{"compound": "ScCrSi", "space_group": "Amm2", "method": "DFT (PBE)", "volume [Å³ per atom]": 16.3}
{"compound": "hexagonal Co4InGa", "space_group": "P-6m2", "method": "MACE-MPA-0 (machine-learned potential)", "volume [Å³ per atom]": 13.0}
{"compound": "tetragonal GdFe2Ge2", "space_group": "I4/mmm", "method": "PET-OMat-S (machine-learned potential)", "volume [Å³ per atom]": 16.5}
{"compound": "rocksalt lead telluride", "space_group": "Fm-3m", "method": "r2SCAN meta-GGA", "volume [Å³ per atom]": 34.7, "observed": "volume = 29.18 Å³/atom (diffraction)"}
{"compound": "In3PAsSb", "space_group": "Cm", "method": "DFT (PBE)", "volume [Å³ per atom]": 30.6}
{"compound": "RuNi", "space_group": "P4/mmm", "method": "r2SCAN meta-GGA", "volume [Å³ per atom]": 12.1}
{"compound": "trigonal SnTiS4", "space_group": "P-3m1", "method": "PBE+D3(BJ)", "volume [Å³ per atom]": 20.5}
{"compound": "Cd4TeSeS2", "space_group": "Cm", "method": "DFT (PBEsol)", "volume [Å³ per atom]": 27.9}